Simulation summary

Substitutional nitrogen on the carbon site (NC) (site 1 of 2) in Al₂Zr₅C₃ [C2/m] (site fraction 1/9) was studied in DFT (r2SCAN), where its density of states within about 0.4 eV of the Fermi level equals 0.300 states/eV per atom.
Within rVV10, a two-dimensional structure of Ti₂CTe₂ [I4/mmm] (2 ML) is found to have a density of states within about 0.2 eV of the Fermi level of 0.970 states/eV per atom.
Within HSE06@PBE, zinc silicon nitride (ZnSiN₂) [R3m] is found to have a theoretical band gap of 2.22 eV.
Within DFT (r2SCAN), substitutional gallium on the germanium site (GaGe) in a sheet of germanium telluride (GeTe) (Ga doping level: 5.56%) is found to have a work function of 4.15 eV.
Within DFT-PBE, the (110) face of WGeSi [I4mm] (13.9 Å thin film) is found to have a density of states within about 0.2 eV of the Fermi level of 0.571 states/eV per atom.
The (0001) face of beta-silicon nitride [P6₃/m] (4.4 Å thin film) was studied in DFT-PBE, where its ionization potential equals 5.81 eV.
The (001) face of NaSb [P2₁/c] (5.6 Å thin film) was studied in DFT-PBEsol, where its theoretical smallest direct gap equals 1.199 eV. As measured, bulk NaSb (P21/c) has a band gap of 0.82 eV.
Within PET-OMat-S (machine-learned potential), W4Ta3Mo [Pm] is found to have a shear modulus (Hill average) of 92.79 GPa, a Young's modulus (Hill average) of 246.5 GPa, a highest zone-centre vibration of the computed cell of 233.3 cm⁻¹, an energy of mixing from WMo and WTa in the Ama2 structure of -5.713 meV/atom, a Poisson's ratio (Hill average) of 0.328 and a longitudinal speed of sound in a polycrystal of 4.673 km/s.
The (010) surface of In2GaSb3 [Imm2] (20.3 Å film) was studied in DFT-PBEsol, where its ionization potential equals 4.45 eV.
Within DFT-PBEsol, a neutral N vacancy (site 4 of 6) in GaAlN2 [Cm] (24-atom cell) is found to have a mean outward shift of the defect site's first shell of neighbours of -0.055 Å and a largest shift of a host atom of 0.133 Å.
Within SevenNet-0 (machine-learned potential), monoclinic cobalt monogermanide is found to have a volume of 13.3 Å³ per atom.
Al₆Ni₅Pd [C2/m] was studied in BLYP, where its theoretical band gap equals 0.00 eV.
Within DFT-PBEsol, SnC [I-4m2] (under -1.5% of biaxial strain in the (001) plane) is found to have a lattice constant a of 3.502 Å and a lattice constant c of 5.096 Å.
Within rev-vdW-DF2, a two-dimensional structure of ordered W₀.₅Mo₀.₅O₃ [Pm] (layer count 1) is found to have a mean electron mass of 0.50 electron masses.
A (001) surface slab of KO₄Cl (thickness ≈ 7 Å, Se substituted for the outermost O) was studied in HSE06@PBE, where its electron affinity equals 4.08 eV.
Within DFT-PBE, a (001) surface slab of manganese monoboride (MnB) (~8 Å thick) is found to have a density of states within about 0.2 eV of the Fermi level of 0.668 states/eV per atom, a spin polarisation near the Fermi level of 29.64 % and a largest spin moment on one atom of 2.253 μB.
A neutral aluminum-on-boron antisite defect (AlB) in AlBN₂ [P3m1] (36-atom simulation cell, -1% equibiaxial strain parallel to (0001)) was studied in DFT (r2SCAN) (remark: doubtful), where its theoretical widest gap near the Fermi level equals 4.700 eV.
A neutral magnesium vacancy defect (VMg) in MgNaAs [P4/nmm] (48-atom supercell, elemental reference states) was studied in MACE-MPA-0 (machine-learned potential), where its defect formation energy equals 1.76 eV.
Within DFT (LDA), a sheet of HfSeTe [P3m1] (3 layers) (remark: doubtful) is found to have a work function of 5.16 eV.
BiSbS₂Te [Cm] was studied in PET-MAD-S 1.6+D3(BJ) (machine-learned potential), where its volume equals 27.7 Å³ per atom.
Within DFT-PBEsol, a neutral strontium vacancy defect (VSr) in ordered SrIn₀.₅Al₃.₅ [C2] (30-atom supercell, elemental reference states) (remark: doubtful) is found to have a defect formation energy of 2.90 eV.
Within DFT-PBEsol, substitutional scandium on the zirconium site (ScZr) in GaRuZrMg [F4̄3m] (site fraction 1/8) is found to have a lattice constant a of 6.424 Å, a mean distance from the doped site to its 8 nearest neighbours of 2.783 Å and a change in volume per atom of -0.154 %.
Zr2CoNi3Si4 [C222] was studied in DFT (r2SCAN), where its net moment equals 0.14 μB per atom.
Within DFT-PBEsol, delta2-molybdenum mononitride is found to have a density of states within about 0.2 eV of the Fermi level of 0.798 states/eV per atom and a mean Fermi velocity of 3.652 10⁵ m/s.
vacancy-ordered double perovskite Rb2SnCl6 [Fm-3m] was studied in PET-OMat-S (machine-learned potential), where its volume equals 31.7 Å³ per atom. In experiments on it, the volume is 28.94 Å³/atom (diffraction).
AgTlTe [Pnma] was studied in DFT (r2SCAN), where its volume equals 28.5 Å³ per atom. Measurements on it find a volume of 27.63 Å³/atom (diffraction).
Within WC, a (101̄0) surface slab of strontium (Sr) (thickness ≈ 11 Å, Mg substituted for the outermost Sr) is found to have a work function of 1.85 eV.
A neutral strontium vacancy defect (VSr) in rock-salt strontium selenide [Fm3̄m] (32-atom host supercell) was studied in DFT (r2SCAN), where its mean outward shift of the defect site's first shell of neighbours equals 0.084 Å and its largest shift of a host atom equals 0.084 Å.
ordered YAl₂.₅In₀.₅ [I4/mmm] was studied in DFT-PBE, where its volume equals 20.3 Å³ per atom.
Y2CoAgBi2 [R3m] was studied in DFT-PBEsol, where its elastic constant C44 equals 46.77 GPa.
A neutral gallium-on-scandium antisite defect (GaSc) in Al₂GaScP₄ [P4/mmm] (32-atom simulation cell, +3% equibiaxial strain parallel to (001)) was studied in DFT-PBE, where its density of states within about 0.4 eV of the Fermi level equals 0.310 states/eV per atom.
Within DFT-PBEsol, hcp Cd [P63/mmc] is found to have a density of states within about 0.4 eV of the Fermi level of 0.235 states/eV per atom.